{"formula": "rhombohedral antimony", "case": "at 2 GPa", "xc": "DFT-PBEsol", "volume [Å³ per atom]": 28.6, "measured": "Sb (R-3m) at ambient pressure: volume 30.20 Å³/atom (diffraction)"}
{"formula": "rhombohedral BTO", "case": "at 7.5 GPa", "xc": "PW91", "volume [Å³ per atom]": 12.6, "measured": "BaTiO3 (R3m) at ambient pressure: volume 12.84 Å³/atom (diffraction)"}
{"formula": "YScN₂", "sg": "P4̄m2", "xc": "PET-OMat-S+D3(BJ) (machine-learned potential)", "volume [Å³ per atom]": 16.1}
{"formula": "2H-SnS2", "sg": "P-3m1", "case": "+0.5% biaxial strain in the (0001) plane", "xc": "PBE+D3", "volume [Å³ per atom]": 23.5}
{"formula": "L10 titanium aluminide", "case": "1/1 SL", "xc": "MEAM (force field)", "volume [Å³ per atom]": 16.5}
{"formula": "D022 niobium trialuminide", "xc": "DFT-PBEsol", "volume [Å³ per atom]": 15.7}
{"formula": "BaAg₂S₂", "sg": "I4/mmm", "xc": "DFT-r2SCAN", "volume [Å³ per atom]": 22.7, "measured": "BaAg2S2 (P-3m1): volume 23.97 Å³/atom (diffraction)"}
{"formula": "Mg₂SSe", "sg": "P3m1", "xc": "RPBE", "volume [Å³ per atom]": 25.7}